Simulation summary

Calculations on monoclinic CsAgCdO₂ (C2/m) with LDA yield a calculated band gap of 0.00 eV.
With GGA-PBEsol, we obtain for orthorhombic ScTiIn (Cmcm) a volume per atom of 20.2 Å³/atom.
Calculations on monoclinic Li₂MgGeSe₂S₂ (C2) with WC yield a volume per atom of 22.5 Å³/atom.
With GGA-PBEsol, we obtain for monoclinic AcInS₂ (P2₁/m) a harmonic mean of the directional hole effective masses of 1.196 m_0, an isotropic shear modulus μ (Hill approximation) of 33.11 GPa, a polycrystalline Young's modulus (Hill) of 84.08 GPa, a polycrystalline Poisson's ratio ν (Hill average) of 0.270 and a longitudinal sound speed in the polycrystalline material of 3.950 km s⁻¹.
Calculations on tetragonal SrTiSb (I4/mmm) (-0.5% biaxial strain in the (110) plane) with GGA-PBEsol (remark: without LO-TO splitting) yield a maximum zone-center phonon frequency (no LO-TO splitting) of 226 1/cm.
With PET-MAD-S 1.6 (machine-learned potential), we obtain for trigonal Hg₃Zn₃SeTe₅ (P3m1) a bulk modulus B of 44 GPa.
Calculations on tetragonal AuCu₃Li₄ (P4/mmm) with GGA-PBEsol yield a formation energy per atom of -0.12 eV atom⁻¹.
With BEEF-vdW, we obtain for monoclinic NbZnI₄ (C2/m) (on the lattice of NbCdI4) an electronic density of states near the Fermi level (within about 0.2 eV) of 0.757 states/eV per atom.
With r²SCAN, we obtain for rhombohedral Ba₃Lu₄O₉ (R3) (remark: without LO-TO splitting) a maximum zone-center phonon frequency (no LO-TO splitting) of 685 1/cm.
Calculations on cubic MgLa₃O (Pm3̄m) with PET-OMAD-S (machine-learned potential) yield a bulk modulus B of 54 GPa.
With HSE, we obtain for cubic Ca₄Cu (Pm3̄m) a formation energy per atom of 0.02 eV atom⁻¹.
Calculations on trigonal LiLaTe₂ (P3̄m1) with HSE yield a calculated band gap of 1.75 eV.
With GGA-PBEsol, we obtain for tetragonal Mg₄NbO₅ (I4/m) a bulk modulus B of 163 GPa.
Calculations on tetragonal Ba₂CaLaSb₂ (P4̄m2) with r²SCAN yield a density ρ of 5.007 g/cm3, an avg. NN distance r_NN of 3.477 Å, a unit cell dimension a of 4.968 Å, a lattice constant c of 9.368 Å and an average nearest-neighbor distance at the 8-coordinate La site of 3.452 Å.
With rev-vdW-DF2, we obtain for cubic potassium tantalate (+2.4% shear strain between [001] and [110]) (remark: without LO-TO splitting) a maximum zone-center phonon frequency (no LO-TO splitting) of 541 1/cm. In the lab, unstrained KTaO3 (Pm-3m) shows a highest zone-centre phonon of 546 cm⁻¹ (single crystal, 300 K, hyper-Raman scattering).
With PBEsol+SOC, we obtain for hexagonal LiVI₃ (P6₃/mmc) (remark: not the ground state) a calculated band gap of 0.30 eV.
With SevenNet-l3i5 (machine-learned potential), we obtain for orthorhombic Sn₂Ge₃ (Imm2) a shear sound speed (polycrystalline) of 1.703 km s⁻¹ and a θ_D^el of 188.0 K.
Calculations on orthorhombic CoNiCuAl₃ (Amm2) with r²SCAN yield a formation energy per atom of -0.30 eV atom⁻¹.
With HSE12s, we obtain for MoIr (P4/mmm) a softest optical mode frequency at q = 0 (negative if unstable) of 143.6 1/cm.
Calculations on hexagonal V₄SiC₂P (P6̄m2) with PET-OMAD-S (machine-learned potential) yield an elastic constant C44 of 201.6 GPa, a polycrystalline Poisson's ratio ν (Hill average) of 0.246, a longitudinal sound speed in the polycrystalline material of 8.396 km s⁻¹, a shear sound speed (polycrystalline) of 4.875 km s⁻¹ and a θ_D^el of 725.9 K.
With PBEsol+U, we obtain for tetragonal TiGeO₄ (I4̄m2) (-2.4% biaxial strain in the (110) plane) a calculated E_g (direct) of 2.833 eV.
With HISS, we obtain for WMoIrCo (Pmmm) (+1.2% biaxial strain in the (001) plane) an electronic density of states near the Fermi level (within about 0.2 eV) of 0.342 states/eV per atom, a Fermi-surface average of v_F of 8.381 10⁵ m/s, an E_strained − E_unstrained of 7.610 meV/atom and a ⟨σ_∥⟩ (tension positive) of 7.541 GPa.
Calculations on Ru3As2 (P-3m1) with GGA-PBEsol (remark: without LO-TO splitting) yield a maximum zone-center phonon frequency (no LO-TO splitting) of 297 1/cm.
With PET-MAD-S 1.6 (machine-learned potential), we obtain for rhombohedral Ga₃Al₃B₂Sb₈ (R3m) an elastic constant C44 of 31.70 GPa, a polycrystalline Poisson's ratio ν (Hill average) of 0.246, an empirically predicted hardness H_V of 5.250 GPa, a longitudinal sound speed in the polycrystalline material of 4.513 km s⁻¹, a shear sound speed (polycrystalline) of 2.619 km s⁻¹ and a θ_D^el of 290.9 K.